DFT results

| Formula | Space group | System | Method | Remark | Result | measured |
|---|---|---|---|---|---|---|
| Li2CdZnP2 | P3m1 | - | HSE06 | - | theoretical minimum vertical gap between the valence and conduction bands 1.60 eV | - |
| RbSmO2 | R-3m | - | r2SCAN+rVV10 | - | formation enthalpy -2.92 eV per atom | - |
| Gd7Pd3 | P63mc | - | PBE | - | magnetic moment 5.30 Bohr magnetons per atom | - |
| BaCo2(PO4)2 | P21/c | - | r2SCAN+U | - | theoretical density 3.94 g/cm3; decomposition energy (negative if stable) 15 meV per atom | - |
| AgAuBr3Cl | C2 | - | r2SCAN+rVV10 | - | formation enthalpy -0.36 eV per atom | - |
| NaI | P63/mmc | - | PBE | - | volume per atom 42.3 A^3/atom | NaI (Fm-3m): volume = 33.90 Å³/atom (diffraction) |
| RbBaYF6 | P-6 | - | HSE06 | - | formation enthalpy -3.88 eV per atom | - |
| CsTlSnSe3 | P-1 | - | r2SCAN+rVV10 | - | theoretical density 5.05 g/cm3; cohesive energy 3.20 eV per atom | - |
| Na2MgSnGe4 | I-42d | - | r²SCAN | - | volume per atom 23.7 A^3/atom | - |
| CsFeO2 | I-42d | - | PBE | - | volume per atom 18.7 A^3/atom | - |
| YCrP | P4/nmm | - | r²SCAN | - | formation enthalpy -0.99 eV per atom | - |
| 3R-AgNiO2 | - | - | PBE | - | magnetic moment 0.00 Bohr magnetons per atom | - |
| BaAg2S2 | I4/mmm | - | HSEsol | - | theoretical band gap E_g 1.88 eV | - |
| Co2Pt4Ga | C2/m | - | r²SCAN | - | volume per atom 14.1 A^3/atom | - |
| U5C2S2 | R-3m | - | r²SCAN | - | formation enthalpy -0.80 eV per atom | - |
| Zr4Ir2N | Fd-3m | - | r²SCAN | - | volume per atom 17.1 A^3/atom | - |
| Ba2LaNbO6 | R-3 | - | r²SCAN | - | magnetic moment 0.00 Bohr magnetons per atom | - |
| RbAlTi3O8 | Amm2 | - | r²SCAN | - | magnetic moment 0.00 Bohr magnetons per atom | - |
| Cs2TlCrF6 | Fm-3m | - | r2SCAN+U | the magnetic order is undecided | magnetic moment 0.30 Bohr magnetons per atom | - |
| Pd2CdZn | I4/mmm | no spin | r²SCAN | - | theoretical density 10.47 g/cm3; cohesive energy 3.17 eV per atom; density of states at the Fermi level 0.21 per eV per atom | - |
| Mn4PdAu | P4/mmm | - | r²SCAN | - | volume per atom 15.2 A^3/atom | - |
| Pb2O3 | P6322 | - | HSE06 | - | theoretical minimum vertical gap between the valence and conduction bands 3.03 eV | - |
| Ca3SnH2 | Cmcm | - | HSE06 | - | theoretical band gap E_g 0.55 eV | - |
| CdV2(P2O7)2 | P-1 | - | r2SCAN+U | the magnetic order is undecided | magnetic moment 0.19 Bohr magnetons per atom | - |
| KICl2 | P4/mmm | - | HSE06 | - | theoretical band gap E_g 2.11 eV | - |
| chalcopyrite AgFeSe2 | - | - | HSE06 | - | formation enthalpy -0.41 eV per atom | - |
| half-Heusler LiZnN | - | - | HSE06, on r2SCAN+rVV10's cells | - | HSE06 E_g(ε_∥ = +1%) − E_g(ε_∥ = 0) -128 meV | - |
| AgHgSI | P212121 | - | r2SCAN+D4 | - | theoretical density 6.63 g/cm3; decomposition energy (negative if stable) -7 meV per atom | AgHgSI (high-temperature orthorhombic): density = 6.67 g/cm³ (directly measured density) |
| layered perovskite K2MgF4 | - | - | PBE0 | - | theoretical band gap E_g 9.46 eV | - |
| HS2O4Cl3 | P-1 | - | r2SCAN+rVV10 | - | theoretical band gap E_g 2.62 eV | - |
| CoSbSe | P2/m | - | r²SCAN | - | formation enthalpy -0.18 eV per atom | - |
| Hf6PoTe2 | P63/mcm | - | r²SCAN | - | magnetic moment 0.00 Bohr magnetons per atom | - |